Simulation summary

Formula; Space group; Case; Theory; Result; measured
Hg2SbF7; C2/m; -; HSE; calculated minimum direct band gap 2.73 eV; -
SrPbS2; P4/mmm; -; r2SCAN, of the electrons alone, at long wavelengths; "refractive index 2.940; optical anisotropy Δn 0.026"; -
ordered LiI0.5Br0.5; R-3m; -; r2SCAN+D4; "min. optical phonon freq. 56 1/cm; wavenumber of the highest vibrational mode at the Brillouin zone center with TO–LO splitting 332 1/cm; combined spectral width of the hyperbolic regions 12 1/cm; lowest IR-active phonon frequency 56 1/cm"; -
Cu2CoAlO4; P2/m; -; HSE; calculated energy gap 2.32 eV; -
UIr2B2C; I4/mmm; wavelength: 633, thickness: 10; r²SCAN; "metric chroma (C*) 4; solar absorptivity of a planar surface 47 %; T_vis (daylight, 10 nm thick film) 21 %; width of the energy window where the principal components of Re ε differ in sign 0.00 eV; difference in %R between polarizations (λ = 633 nm) 6 points"; -
TeOF2; Cmcm; -; r²SCAN; cell volume per atom 13.8 Å^3/atom; TeOF2 (P21): volume = 15.07 Å³/atom (diffraction)
PbZn(BO3)Br; P3; -; HSE; calculated energy gap 4.93 eV; -
Li2BaP2; I4/mmm; -; HSE; calculated minimum direct band gap 0.89 eV; -
BiPO4; C2/c; -; G0W0 with spin-orbit coupling; calculated energy gap 4.76 eV; BiPO4 (P21/c): band gap = 4.49 eV (powder, diffuse reflectance)
Fe3AlC; R-3m; -; r²SCAN; cell volume per atom 11.1 Å^3/atom; -
1T-ZrSe2; P-3m1; -; G0W0 with spin-orbit coupling; calculated energy gap 1.24 eV; band gap = 1.1 eV (1T)
Ba2Y5Mg6; I4/mmm; -; r²SCAN; cell volume per atom 31.8 Å^3/atom; -
BaHf2S4; P2/m; -; r2SCAN+rVV10; cell volume per atom 24.2 Å^3/atom; -
Rb3AsO4; Pnma; -; HSE; calculated energy gap 5.32 eV; -
LiReN2; P6_3/mmc; temperature: 300; Boltzmann equation in PET-MAD, on a structure that the potential relaxed and DFT didn't; "average lattice thermal conductivity at 300 K from the Boltzmann transport equation with a machine-learned potential 29.99 W m⁻¹ K⁻¹; maximum directional lattice thermal conductivity κ_lat at T = 300 K (BTE with MLIP force constants) 42.21 W m⁻¹ K⁻¹; lowest directional lattice thermal conductivity at 300 K from the Boltzmann transport equation with a machine-learning interatomic potential 5.54 W m⁻¹ K⁻¹; κ_L anisotropy (max/min) at 300 K from the phonon BTE with an ML potential 7.62; isotopically pure mean κ_L at 300 K (MLIP, BTE) 30.55 W m⁻¹ K⁻¹; average phonon broadening relative to mode frequency at 300 K from the BTE with a machine-learning force field 1.9 %"; -
ThAs; P6_3/mmc; -; r²SCAN; magnetic moment 0.00 μB/atom; -
ZrPtP; Pnma; -; GGA-PBEsol; cell volume per atom 15.7 Å^3/atom; -
TiCuSb; Cmcm; -; r2SCAN+rVV10; magnetic moment 0.00 μB/atom; -
ordered Mg0.8Zn0.2Te; R3m; -; r²SCAN; cell volume per atom 32.7 Å^3/atom; -
Cs9Mo6Re5O40; P1; treated as non-magnetic; r²SCAN; "mass per unit volume 4.45 g cm⁻³; cohesion energy 5.30 eV per atom"; -
InSnSeCl; Cmcm; -; r²SCAN; "electron DOS mass 0.81 m0; lightest principal electron mass 0.33 m0; electron effective mass in the heaviest direction 0.39 m0; energy of the next band above the CBM at the same k-point, relative to the CBM 0.20 eV; density of states effective mass of holes m_dh 0.32 m0; effective hole mass m_h* along the direction of smallest mass 0.11 m0"; -
BaTl2In2; I4/mmm; -; r²SCAN; "mass per unit volume 8.12 g cm⁻³; decomposition energy (negative if stable) 6 meV atom⁻¹; cohesion energy 2.61 eV per atom; electronic density of states at the Fermi level N(E_F) 0.37 per eV per atom"; -
CsAu; Cmcm; -; r2SCAN+rVV10; "mass per unit volume 7.17 g cm⁻³; cohesion energy 2.62 eV per atom"; CsAu (CsCl type, Pm-3m): density = 7.065 g/cm³
LiSnP; R-3m; -; HSE; calculated energy gap 0.68 eV; -